First-principles data

We ran r²SCAN+rVV10 on Na$_{4}$TiFe$_{2}$As$_{4}$ (I-42m) and found that its magnetic moment is 0.00 μB per atom.

When CsRbO (P2/m) is calculated with HSE06 hybrid DFT, the theoretical least direct gap is 1.74 eV.

When ZrMnFePt$_{5}$ (I4mm) is calculated with r2SCAN meta-GGA, the volume is 15.3 Å³ per atom.

When NaH (Fm-3m) is calculated with DFT (PBE), the shear modulus is 19.4 GPa and the Young's modulus is 46 GPa.

We ran r2SCAN meta-GGA on NaC$_{4}$N$_{3}$ (R-3c) and found that its magnetic moment is 0.00 μB per atom.

When Li$_{5}$HgTl (R3m) is calculated with r2SCAN meta-GGA, the formation energy is -0.28 eV per atom.

We ran HSE06 hybrid DFT on B2SeS (P2/m) and found that its theoretical least direct gap is 2.98 eV.

We ran r2SCAN meta-GGA on FeCoGaSi (F-43m) and found that its formation energy is -0.17 eV per atom.

When CsNaCo$_{4}$As$_{4}$ (Amm2) is calculated with r2SCAN meta-GGA, the volume is 19.7 Å³ per atom.

When Ta$_{8}$GeTe (P4/nmm) is calculated with DFT (PBE), the density is 14.25 g/cm³, the energy above competing phases is 29 meV/atom, the cohesive energy is 7.27 eV/atom and the states at Fermi level is 0.73 per eV per atom.

We ran PBE+U on MnTcO$_{3}$ (R3c) and found that its density is 5.90 g/cm³.

When BeMn(BO$_{3}$)$_{2}$ (R-3) is calculated with r²SCAN+U, the volume is 7.7 Å³ per atom.

We ran r²SCAN+U on CsV$_{2}$O$_{5}$ (Ama2) and found that its volume is 17.8 Å³ per atom. When CsV2O5 (P21/c) is measured, the volume is 16.89 Å³/atom (diffraction).

We ran r²SCAN+rVV10 on La2NCl3 (Ibam) and found that its formation energy is -2.62 eV per atom.

When LaSF (P4/nmm) is calculated with HSE06 hybrid DFT, the theoretical least direct gap is 2.39 eV. In experiments on it, the band gap is 2.8 eV (optical absorption edge).

When ScMnCu (P4122) is calculated with r2SCAN meta-GGA, the density is 5.69 g/cm³, the energy above competing phases is -30 meV/atom, the cohesive energy is 3.94 eV/atom and the states at Fermi level is 0.47 per eV per atom.